Within PBE, Zr$_{2}$Ag (space group Cmmm, no. 65) is found to have a mean atomic volume of 21 Å3/atom. Experimentally, Zr2Ag (I4/mmm) has a volume of 21.08 Å³/atom (diffraction).